{"compound": "Nb2Ta2SiC2", "space_group": "R3m", "system": "+2.4% biaxial strain in the (0001) plane", "method": "vdW-DF2", "calculated energy band gap [eV]": 0.00}
{"compound": "Al4NiTi", "space_group": "P-1", "method": "HSE12", "DOS within ~0.4 eV of EF [states/eV per atom]": 0.329}
{"compound": "KOH", "space_group": "R3m", "method": "BLYP", "remark": "doubtful: the cell is unstable against strain in DFT", "single-crystal elastic constant C11 [GPa]": 23.85, "single-crystal elastic constant C12 [GPa]": 27.73, "single-crystal elastic constant C13 [GPa]": 8.83, "single-crystal elastic constant C33 [GPa]": 18.47, "single-crystal elastic constant C44 [GPa]": 11.68}
{"compound": "GeH3F2NOS", "space_group": "P-1", "system": "at 0.5 GPa", "method": "HSE06+D3", "remark": "doubtful", "average electron effective mass [m0]": 0.76}
{"compound": "LiHfRhSn", "space_group": "F-43m", "method": "PBEsol", "arithmetic mean of the Voigt and Reuss shear moduli [GPa]": 75.07, "VRH-averaged elastic modulus E [GPa]": 191.6, "single-crystal elastic constant C11 [GPa]": 207.0, "single-crystal elastic constant C12 [GPa]": 110.3, "single-crystal elastic constant C44 [GPa]": 100.9}
{"compound": "MoWS3Se", "system": "two-dimensional (2D) nanosheet, +2% uniaxial strain in its plane, at right angles to a shortest lattice vector", "method": "optB86b-vdW", "average electron effective mass [m0]": 0.39}
{"compound": "AlRuSr2O6", "space_group": "Fm-3m", "system": "+1% biaxial strain in the (001) plane", "method": "BEEF-vdW", "remark": "not the ground state", "cell volume per atom [Å³ per atom]": 12.0}
{"compound": "Al3ScS4F4", "space_group": "P3m1", "system": "on the lattice of Al3GaS4F4", "method": "LDA", "calculated smallest valence-to-conduction band gap at the same k-point [eV]": 3.349}
{"compound": "Cu5Ir2Ni", "space_group": "Pmmm", "method": "r2SCAN", "theoretical density [g/cm^3]": 12.89, "mean distance to the closest neighbouring atom [angstrom]": 2.573, "lattice parameter a [angstrom]": 2.589, "b lattice parameter [angstrom]": 5.198, "lattice constant c [angstrom]": 7.287, "mean bond length between the Ir site and its 12 nearest neighbours [angstrom]": 2.588}
{"compound": "IrCrHf2", "space_group": "P4/mmm", "method": "r²SCAN+rVV10", "DOS within ~0.2 eV of EF [states/eV per atom]": 0.563, "average Fermi velocity [10⁵ m/s]": 3.680, "spin polarisation of the electronic states near the Fermi level [%]": -53.37, "maximum spin magnetic moment on a single atom [μB]": 1.706}
{"compound": "IrFeYSi2", "space_group": "I-4m2", "method": "optB86b-vdW", "DOS within ~0.2 eV of EF [states/eV per atom]": 0.443}
{"compound": "tetragonal Ru2Sr3O7", "system": "+3.6% shear strain between [110] and [001]", "method": "r2SCAN", "calculated energy band gap [eV]": 0.00}
{"compound": "AsO", "space_group": "C2/c", "system": "at 3 GPa", "method": "rev-vdW-DF2", "calculated energy band gap [eV]": 1.15}
{"compound": "SnSr2O4", "space_group": "P42/ncm", "method": "HSE06", "calculated smallest valence-to-conduction band gap at the same k-point [eV]": 4.610, "median optical transition energy [eV]": 10.91, "measured": "SnSr2O4 (Cmce): optical gap 4.6 eV (roughly, at an unstated temperature, by optical absorption)"}
{"compound": "CaV2Se4", "space_group": "C2/m", "method": "r2SCAN", "theoretical density [g/cm^3]": 4.767, "mean distance to the closest neighbouring atom [angstrom]": 2.587, "lattice parameter a [angstrom]": 14.53, "b lattice parameter [angstrom]": 3.784, "lattice constant c [angstrom]": 6.206, "β angle of the conventional unit cell [°]": 110.8}
{"compound": "C5Ge4Si7", "space_group": "Pm", "method": "N12", "DOS within ~0.4 eV of EF [states/eV per atom]": 0.246}
{"compound": "VKCsF2Br4", "space_group": "I-4m2", "method": "HSE06", "total magnetic moment per atom [Bohr magnetons per atom]": 0.11}
{"compound": "Al7PSb6", "space_group": "I-4m2", "method": "PBEsol", "remark": "without LO-TO splitting", "top zone-centre optical mode [cm^-1]": 370}
{"compound": "Ba5Si", "space_group": "P4/mmm", "method": "PET-OMat-S (machine-learned potential)", "single-crystal elastic constant C44 [GPa]": 8.03, "ν_VRH": 0.234, "longitudinal acoustic velocity (polycrystalline average) [km/s]": 2.313, "transverse wave speed cT in a polycrystalline solid [km/s]": 1.362, "Debye temperature from elastic constants [K]": 119.9}
{"compound": "Zr2BP", "space_group": "Cmcm", "method": "PBEsol", "lowest optical phonon frequency at Γ (imaginary shown as negative) [cm^-1]": 68.19}
{"compound": "huntite-type Al3YB4O12", "system": "at 16 GPa", "method": "PBEsol", "remark": "doubtful", "hole effective mass mh* harmonically averaged over directions [m0]": 5.620}
{"compound": "Al4Fe3Mn2", "space_group": "P-3m1", "method": "PBEsol", "lattice parameter a [angstrom]": 4.077, "lattice constant c [angstrom]": 7.407, "theoretical density [g/cm^3]": 6.002, "mean distance to the closest neighbouring atom [angstrom]": 2.392, "min. Al–1NN distance [angstrom]": 2.415, "distance from Al to its farthest first-shell neighbor [angstrom]": 2.884}
{"compound": "InAl4NSb4", "space_group": "R3m", "method": "PET-OMat-S (machine-learned potential)", "enthalpy of formation [eV per atom]": 0.02}
{"compound": "CoCu", "space_group": "Pm-3m", "method": "PET-OMat-S (machine-learned potential)", "cell volume per atom [Å³ per atom]": 11.3}